optPBE-vdW gives Mo$_{2}$PtNi (I4/mmm, no. 139) an average DOS within approximately ±0.2 eV of the Fermi level of 1.074 states/eV per atom and a mean carrier speed at the Fermi energy of 3.500 10⁵ m/s.
DFT (LDA) gives YRuIr (Imma, no. 74) ((001) in-plane biaxial strain of -1.5%) an average DOS within approximately ±0.2 eV of the Fermi level of 0.958 states/eV per atom.
PBEsol+SOC predicts that Hf$_{2}$MnRh (P4/mmm, no. 123) has an average DOS within approximately ±0.2 eV of the Fermi level of 0.320 states/eV per atom.
DFT (LDA) predicts that titanium(III) phosphide (TiP) (P$\bar{6}$m2, no. 187) has an average DOS within approximately ±0.2 eV of the Fermi level of 1.188 states/eV per atom, a mean carrier speed at the Fermi energy of 2.149 10⁵ m/s, a spin polarization near the Fermi level of -1.85 % and a largest local spin magnetic moment μ$_{spin}$ of 0.305 μB.
BEEF-vdW predicts that Y$_{3}$PtZn$_{2}$ (P4/mmm, no. 123) has an average DOS within approximately ±0.2 eV of the Fermi level of 0.694 states/eV per atom.
HISS+SOC predicts that Re$_{3}$Si$_{4}$ (I4/mmm, no. 139) (at a pressure of 4 GPa) has an average DOS within approximately ±0.2 eV of the Fermi level of 0.285 states/eV per atom.
DFT (r2SCAN) predicts that Ag$_{5}$Cu$_{3}$ (P4/mmm, no. 123) (-0.75% [110] uniaxial strain) has an average DOS within approximately ±0.2 eV of the Fermi level of 0.262 states/eV per atom.
DFT (PBEsol) predicts that SrGaSn$_{3}$ (I4mm, no. 107) has an average DOS within approximately ±0.2 eV of the Fermi level of 0.413 states/eV per atom, a c$_{11}$ of 61.59 GPa, a c$_{12}$ of 53.68 GPa, a c$_{13}$ of 29.72 GPa, a c$_{33}$ of 70.98 GPa and a c$_{44}$ of 10.50 GPa.
DFT (PBEsol) gives La$_{2}$Rh$_{2}$Ag (P2/m, no. 10) ((001) in-plane biaxial strain of -1.2%) (remark: doubtful: it relaxed to a cell whose proportions differ from the given one's by over 8%) an average DOS within approximately ±0.2 eV of the Fermi level of 0.630 states/eV per atom, a strain energy of 3.054 meV atom⁻¹ and an average in-plane stress (tensile positive) of -1.951 GPa.
DFT (PBEsol) gives HfPt$_{2}$Au (P4/mmm, no. 123) (lattice parameters set to HfPt$_{2}$Ni values) an average DOS within approximately ±0.2 eV of the Fermi level of 1.068 states/eV per atom, a mean carrier speed at the Fermi energy of 2.075 10⁵ m/s, an unscreened plasma energy averaged over polarisation directions of 3.412 eV, a free-carrier plasma energy in the ab plane of 2.985 eV, a ħω_p,c of 4.135 eV and an orientation-averaged ρλ product of 11.32 10⁻¹⁶ Ω m².
hybrid DFT (HSE06) gives Hf$_{6}$NiAl$_{2}$ (P$\bar{6}$2m, no. 189) an average DOS within approximately ±0.2 eV of the Fermi level of 0.615 states/eV per atom.
HSEsol gives PdSn$_{2}$ (Pnnm, no. 58) an average DOS within approximately ±0.2 eV of the Fermi level of 0.313 states/eV per atom.
optB88-vdW gives Pt2Si (I4/mmm) (+1.8% shear strain between [110] and [001]) an average DOS within approximately ±0.2 eV of the Fermi level of 0.246 states/eV per atom, a mean carrier speed at the Fermi energy of 10.89 10⁵ m/s, a strain energy of 0.740 meV atom⁻¹ and a shearing stress (τ) of 0.826 GPa.
DFT (r2SCAN) gives Sc$_{6}$SiGeC$_{2}$ (Fm$\bar{3}$m, no. 225) an average DOS within approximately ±0.2 eV of the Fermi level of 0.452 states/eV per atom.
HSE06+D3(BJ) gives vanadium(IV) telluride (VTe$_{2}$) (P$\bar{3}$m1, no. 164) (applied [1$\bar{1}$00]–[0001] shear of +1.2%) an average DOS within approximately ±0.2 eV of the Fermi level of 0.385 states/eV per atom, a spin polarization near the Fermi level of 44.42 %, a largest local spin magnetic moment μ$_{spin}$ of 1.831 μB, a strain energy of 0.286 meV atom⁻¹ and a shearing stress (τ) of 0.316 GPa.
DFT (r2SCAN) predicts that Mg$_{2}$Zr$_{2}$Zn (I4/mmm, no. 139) has an average DOS within approximately ±0.2 eV of the Fermi level of 0.648 states/eV per atom, an unscreened plasma energy averaged over polarisation directions of 3.714 eV, a free-carrier plasma energy in the ab plane of 4.289 eV, a ħω_p,c of 2.143 eV, an orientation-averaged ρλ product of 15.92 10⁻¹⁶ Ω m² and a ρλ figure of merit for basal-plane transport of 11.77 10⁻¹⁶ Ω m².
DFT (r2SCAN) gives Ni$_{4}$ZnAs$_{3}$ (P$\bar{6}$m2, no. 187) an average DOS within approximately ±0.2 eV of the Fermi level of 0.586 states/eV per atom.
DFT (PBEsol) predicts that copper monoxide (CuO) (P4$_{2}$/mmc, no. 131) has an average DOS within approximately ±0.2 eV of the Fermi level of 0.543 states/eV per atom, a mean carrier speed at the Fermi energy of 3.077 10⁵ m/s, an arithmetic mean of the Voigt and Reuss shear moduli of 22.33 GPa, a VRH-averaged elastic modulus E of 64.13 GPa, a c$_{11}$ of 222.2 GPa and a c$_{12}$ of 91.91 GPa. Measurements on CuO (C2/c) find a shear modulus of 47 GPa (polycrystal, measured elastic data extrapolated to full density) and a Young's modulus of 125 GPa (polycrystal, measured elastic data extrapolated to full density).
N12 predicts that Rh$_{2}$PtSn (P4/mmm, no. 123) has an average DOS within approximately ±0.2 eV of the Fermi level of 0.818 states/eV per atom and a mean carrier speed at the Fermi energy of 3.658 10⁵ m/s.
HISS gives La$_{2}$ZnAl$_{3}$ (R$\bar{3}$m, no. 166) (lattice parameters set to Sc$_{2}$ZnAl$_{3}$ values) an average DOS within approximately ±0.2 eV of the Fermi level of 0.336 states/eV per atom.
HISS predicts that TaW$_{3}$ (Immm, no. 71) ((001) in-plane biaxial strain of -2%) has an average DOS within approximately ±0.2 eV of the Fermi level of 0.280 states/eV per atom, a mean carrier speed at the Fermi energy of 8.709 10⁵ m/s, a strain energy of 21.04 meV atom⁻¹ and an average in-plane stress (tensile positive) of -10.84 GPa.
v2-sregTM predicts that Na$_{2}$AgAuSe$_{2}$ (P$\bar{6}$m2, no. 187) has an average DOS within approximately ±0.2 eV of the Fermi level of 0.034 states/eV per atom.
DFT (r2SCAN) gives white tin (elemental tin) (-2.4% [100] uniaxial strain) an average DOS within approximately ±0.2 eV of the Fermi level of 0.437 states/eV per atom, a mean carrier speed at the Fermi energy of 13.33 10⁵ m/s, an unscreened plasma energy averaged over polarisation directions of 9.080 eV, an orientation-averaged ρλ product of 8.684 10⁻¹⁶ Ω m² and a uniaxial stress (+ tensile, − compressive) of -0.741 GPa.
r2SCAN+rVV10 predicts that ZnPbAs2 (I-42d) (at 2 GPa) has an average DOS within approximately ±0.2 eV of the Fermi level of 0.023 states/eV per atom.
DFT (PBEsol) gives Ta$_{2}$Pt$_{3}$ (I4/mmm, no. 139) an average DOS within approximately ±0.2 eV of the Fermi level of 0.887 states/eV per atom.
WC gives cubic rhenium(VI) oxide (Pm$\bar{3}$m, no. 221) (at a pressure of 6 GPa) an average DOS within approximately ±0.2 eV of the Fermi level of 0.205 states/eV per atom and a mean carrier speed at the Fermi energy of 9.172 10⁵ m/s.
hybrid DFT (HSE06) predicts that TaNbMn$_{2}$ (P4/mmm, no. 123) has an average DOS within approximately ±0.2 eV of the Fermi level of 0.208 states/eV per atom and a mean carrier speed at the Fermi energy of 6.820 10⁵ m/s.
DFT (r2SCAN) predicts that Ti$_{2}$Mg (I4/mmm, no. 139) has an average DOS within approximately ±0.2 eV of the Fermi level of 0.528 states/eV per atom and a mean carrier speed at the Fermi energy of 2.763 10⁵ m/s.
hybrid DFT (HSE06) predicts that W2RhAl (I4/mmm) (on the lattice of W2RhCo) has an average DOS within approximately ±0.2 eV of the Fermi level of 0.524 states/eV per atom and a mean carrier speed at the Fermi energy of 5.415 10⁵ m/s.
optB88-vdW gives ZrTaHf$_{2}$ (Fm$\bar{3}$m, no. 225) an average DOS within approximately ±0.2 eV of the Fermi level of 1.791 states/eV per atom and a mean carrier speed at the Fermi energy of 3.746 10⁵ m/s.
TPSS predicts that ScIr$_{2}$In (Fm$\bar{3}$m, no. 225) has an average DOS within approximately ±0.2 eV of the Fermi level of 0.205 states/eV per atom and a mean carrier speed at the Fermi energy of 4.151 10⁵ m/s.
hybrid DFT (HSE06) gives Ti$_{2}$WNi (P4/mmm, no. 123) an average DOS within approximately ±0.2 eV of the Fermi level of 0.620 states/eV per atom and a mean carrier speed at the Fermi energy of 4.741 10⁵ m/s.